DFT results

r²SCAN gives Fe3Co4 (R-3) a bulk elastic modulus of 200 GPa.
HSEsol gives BaS2 (Pna21) a theoretical band gap E<sub>g</sub> of 3.20 eV. As measured, BaS2 (C2/c) has a band gap of 2.72 eV (nanostructure, diffuse reflectance).
r²SCAN+rVV10 gives GaGeCO6 (P21/c) a calculated density of 3.54 g/cm3, a decomposition energy (negative if stable) of 106 meV atom⁻¹ and a cohesive energy of the solid of 5.13 eV/atom.
r²SCAN+rVV10 predicts that ZnGaSe<sub>2</sub> (P-3m1) has a cell volume per atom of 24.5 Å³ per atom.
PBEsol+DMFT at 600 K with a fixed double counting, paramagnetic gives Co<sub>3</sub>Ni (Fm-3m) (double counting: fixed, bands: pbesol, kelvin: 600) a DMFT spectral gap in the paramagnetic state of 0.0 eV, an effective mass enhancement from dynamical mean-field theory of 3.64, a γ<sub>DMFT</sub> per f.u. of 182.7 mJ/(mol K²), a largest screened local moment along one axis from paramagnetic DMFT of 1.24 μB and a maximum root-mean-square z component of the instantaneous local moment in DMFT of 1.74 μB.
r²SCAN+U+rVV10 predicts that VSbO<sub>4</sub>Se (P2) has a calculated density of 5.16 g/cm3 and a decomposition energy (negative if stable) of 85 meV atom⁻¹.
r²SCAN+rVV10 gives Sc<sub>2</sub>ZrO<sub>5</sub> (P1) (spin polarization neglected) an E<sub>form</sub> of -3.78 eV/atom.
r²SCAN+U predicts that NiSi<sub>2</sub>O<sub>5</sub> (P-1) has an E<sub>form</sub> of -2.50 eV/atom.
r²SCAN gives NaV<sub>3</sub>S<sub>6</sub> (P-1) a cell volume per atom of 20.4 Å³ per atom.
r²SCAN+rVV10 gives MoTcBr7 (P-1) a calculated density of 4.41 g/cm3, a decomposition energy (negative if stable) of 34 meV atom⁻¹ and a cohesive energy of the solid of 3.18 eV/atom.
r²SCAN predicts that the (001) surface plane of LuCr<sub>2</sub>Ga<sub>4</sub> (I4/mmm) has a work function of 3.82 eV.
r²SCAN predicts that CaCuNiTe<sub>3</sub> (P3) has a cell volume per atom of 25.4 Å³ per atom.
r²SCAN gives MnCoGa<sub>4</sub> (P4/mmm) (remark: the magnetic order is undecided) a magnetic moment per atom of 0.00 μB/atom.
r²SCAN predicts that FeSi<sub>3</sub> (Imma) (remark: the magnetic order is undecided) has a magnetic moment per atom of 0.04 μB/atom.
r²SCAN+U gives CuNiHfO<sub>4</sub> (Pc) a theoretical band gap E<sub>g</sub> of 0.91 eV.
r²SCAN+U predicts that ErMnO<sub>3</sub> (R3) (remark: 4f moments left out) has a max. atomic moment of 3.87 μB, a magnetization of 0.81 T and an energy of the lowest non-ferromagnetic order relative to the ferromagnetic state of 65.7 meV per magnetic atom.
r²SCAN+rVV10 gives Ge<sub>3</sub>As<sub>2</sub>Se<sub>3</sub> (R-3m) (spin polarization neglected) an E<sub>form</sub> of -0.17 eV/atom.
r²SCAN predicts that Ta9B16N25 (P3) has a calculated density of 9.11 g/cm3, a cohesive energy of the solid of 6.91 eV/atom and a DOS(E<sub>F</sub>) of 0.093 per eV per atom.
r²SCAN gives TiPtCu<sub>2</sub> (I-4m2) an E<sub>form</sub> of -0.47 eV/atom.
r²SCAN gives Ti2RhCu2Ge2Si2 (Cmcm) a cell volume per atom of 14.2 Å³ per atom.
r²SCAN+U predicts that Cu<sub>3</sub>Fe<sub>2</sub>O<sub>6</sub> (Im-3m) has a theoretical band gap E<sub>g</sub> of 1.12 eV.
HSE06 predicts that MgZnScAlS<sub>5</sub> (Pm) has a theoretical band gap E<sub>g</sub> of 2.59 eV.
r²SCAN+rVV10 predicts that Cu<sub>2</sub>Ga<sub>2</sub>TaSe<sub>5</sub> (R-3m) has a cell volume per atom of 19.4 Å³ per atom.
r²SCAN gives Y<sub>2</sub>Pt<sub>3</sub>Si (P2<sub>1</sub>/c) an E<sub>form</sub> of -1.27 eV/atom.